Simulation summary

DFT (LDA) run on ZnGeN2 in R-3m finished: hole eff. mass (directional harmonic avg.) = 0.624 m0
DFT-PBE run on CN3Ti4 in C2/m, +1% (010) biaxial strain finished: calculated band gap = 0.0 eV
DFT-PBEsol run on LiAgPtSn in F-43m finished: ΔE_f = -0.4 eV per atom
WC run on CuCr2Se4 in Fd-3m finished: magnetic moment = 0.7 μB/atom [measured: saturation moment per atom 0.7157 μB (single crystal, magnetization)]
DFT (LDA) run on Al2Cu3Ni3 in R-3m, same cell size and shape as Ni3Cu3Sn2 finished: DOS within ~0.2 eV of E_F = 0.567 states/eV per atom
GFN1-xTB (tight binding) run on Sn2Ge5Si in R3m, -1% biaxial strain in the (0001) plane finished: atomic volume = 26 Å3/atom
MACE-MPA-0 (machine-learned potential) run on FeO3Tl in R-3c, -3% (10-10) biaxial strain finished: elastic strain energy = 2.670 meV per atom, mean biaxial stress (tension positive) = -3.841 GPa
LDA (VWN) run on AgCuPdSn in F-43m finished: DOS within ~0.2 eV of E_F = 0.325 states/eV per atom, average Fermi velocity = 10.20 10⁵ m/s